Br$_5$Cs$_2$HfI [I4mm, no. 107], -1% biaxial strain in the (110) plane | sX-LDA | computed smallest direct gap 3.284 eV
InSiZr$_6$ [P-6m2, no. 187] | PET-OMAD-S (machine-learned potential) | lowest zone-center optical phonon frequency (negative if imaginary) 78.26 cm⁻¹
antimony trioxide [P2$_1$/m, no. 11], at 6 GPa | LDA (VWN) (remark: doubtful) | harmonic mean of the directional hole effective masses 0.915 m_e
AuBr$_6$Ta [R-3, no. 148], at 4 GPa | HSE | unit-cell parameter a 6.385 angstrom | c 17.64 angstrom | calculated density 6.855 g/cm³ | mean nearest-neighbor separation 2.526 angstrom | min. Ta–1NN distance 2.491 angstrom | first-shell Ta bond distance (max.) 2.491 angstrom
Al$_4$C$_6$Ti$_3$ [R-3m, no. 166] | SevenNet-l3i5 (machine-learned potential) | lowest zone-center optical phonon frequency (negative if imaginary) 105.8 cm⁻¹
AlN$_4$Sc$_2$Y [Cmm2, no. 35] | PET-OMat-S (machine-learned potential) | volume 11.9 A^3/atom
AgCuPbY [F-43m, no. 216] | WC | volume 20.2 A^3/atom
C32H30O8S2 [P-1], at 1 GPa | vdW-DF-cx | harmonic mean of the directional hole effective masses 5.464 m_e
Sr2MgSe3 [P-3m1], on the lattice of Sr2MgS3 | r²SCAN | bulk elastic modulus 83 GPa
NiGeO3 [R32], R32 order with 75% unlike pairs | Hartree-Fock | maximum spin magnetic moment on a single atom 1.890 μB
PtSe$_8$TiZr$_2$ [P2/m, no. 10], at 4 GPa | r2SCAN+D3(BJ) | unit-cell parameter a 6.157 angstrom | b 3.654 angstrom | c 11.50 angstrom | calculated density 6.785 g/cm³ | mean nearest-neighbor separation 2.559 angstrom | min. Zr–1NN distance 2.612 angstrom
β-tin Si [I41/amd] | DFT-LDA | volume 14.9 A^3/atom [experiment: Si (Fd-3m): volume = 20.02 Å³/atom (300 K, diffraction)]
Ag$_2$AuPdSn$_6$ [P2, no. 3], +0.8% uniaxial strain along [100] | r²SCAN | volume 23.5 A^3/atom
Br$_3$Ca$_2$Cl$_4$Cs$_4$I [Amm2, no. 38], +1% uniaxial strain along [010] | GGA-PBEsol | volume 37.4 A^3/atom
CH8N4O4Te [P-1], -2% biaxial strain in the (100) plane | r2SCAN+D3(BJ) | harmonic mean of the directional hole effective masses 2.799 m_e | E$_{strained}$ − E$_{unstrained}$ 0.042 meV per atom | ⟨σ$_∥$⟩ (tension positive) -0.131 GPa
Pt$_2$SnSr$_5$ [I4/mcm, no. 140] | r²SCAN | elastic stiffness coefficient c$_{33}$ 48.11 GPa | elastic stiffness coefficient c$_{44}$ 19.67 GPa | Poisson's ratio from the Hill-averaged bulk and shear moduli 0.295 | polycrystalline longitudinal elastic wave velocity v$_l$ 3.101 km/s | transverse sound velocity v$_t$ of the polycrystalline aggregate 1.672 km/s | θ$_D$ from the mean sound velocity 173.8 K
Al$_5$As$_4$GaSb$_2$ [P3m1, no. 156] | GGA-PBEsol | elastic stiffness coefficient c$_{44}$ 27.07 GPa | Poisson's ratio from the Hill-averaged bulk and shear moduli 0.279 | theoretical Vickers hardness (H$_v$, empirical model) 4.971 GPa | polycrystalline longitudinal elastic wave velocity v$_l$ 5.085 km/s | transverse sound velocity v$_t$ of the polycrystalline aggregate 2.817 km/s | θ$_D$ from the mean sound velocity 319.8 K
GeBiSbTe4, two-dimensional (2D) nanosheet, +3.6% biaxial strain in its plane | HSEsol | computed band gap 0.24 eV
CsNaS$_2$Zn [C2/c, no. 15], -1.5% uniaxial strain along [100] | r²SCAN | CBM effective mass 0.28 m_e
C$_{12}$H$_{14}$N$_4$O$_2$ [P2$_1$/c, no. 14], at 6 GPa | HLE16 (remark: doubtful) | harmonic mean of the directional hole effective masses 7.598 m_e
Hf$_5$Pt$_3$ [P-4m2, no. 115], on the lattice of Ti5Pt3 | GGA-PBEsol | computed band gap 0.00 eV
BaLaMgSrTe$_4$ [P2/m, no. 10] | PET-OMat-S (machine-learned potential) | bulk elastic modulus 37 GPa
BaMnO$_6$W [P312, no. 149] | DSH | computed band gap 4.21 eV
AsSeSm [P4/nmm, no. 129], -2.4% biaxial strain in the (001) plane | GGA-PBEsol | unit-cell parameter a 3.865 angstrom | c 8.772 angstrom | calculated density 7.711 g/cm³ | mean nearest-neighbor separation 2.805 angstrom | min. Sm–1NN distance 2.841 angstrom | first-shell Sm bond distance (max.) 3.130 angstrom
Ag$_3$CdTi$_4$Zr$_4$ [I4mm, no. 107] | HSE | volume 19.4 A^3/atom
C10H10Cl6IN2P [C2/m] | HSE06+D3(BJ) | CBM effective mass 1.13 m_e
CoFe$_4$Pt$_3$ [P4/mmm, no. 123] | HSE | magnetic moment 2.05 μB/atom
Fe$_4$GaTi$_3$ [P4/mmm, no. 123], +4.5% biaxial strain in the (001) plane | TM | computed band gap 0.00 eV
Au$_2$Nb$_3$V [P1, no. 1] | PET-OMAD-S (machine-learned potential) | ΔE relative to the Amm2 configuration 9.519 meV per atom
Cd$_4$MgSe$_5$ [I-4, no. 82] | TPSSh | computed smallest direct gap 1.806 eV
In$_7$P$_5$Sb$_2$ [R3m, no. 160] | SevenNet-0 (machine-learned potential) (remark: without LO-TO splitting) | highest-frequency Γ mode without LO–TO splitting 311 cm⁻¹
PtSe$_4$Ta [C2/c, no. 15] | r2SCAN+D3(BJ) | volume 22.6 A^3/atom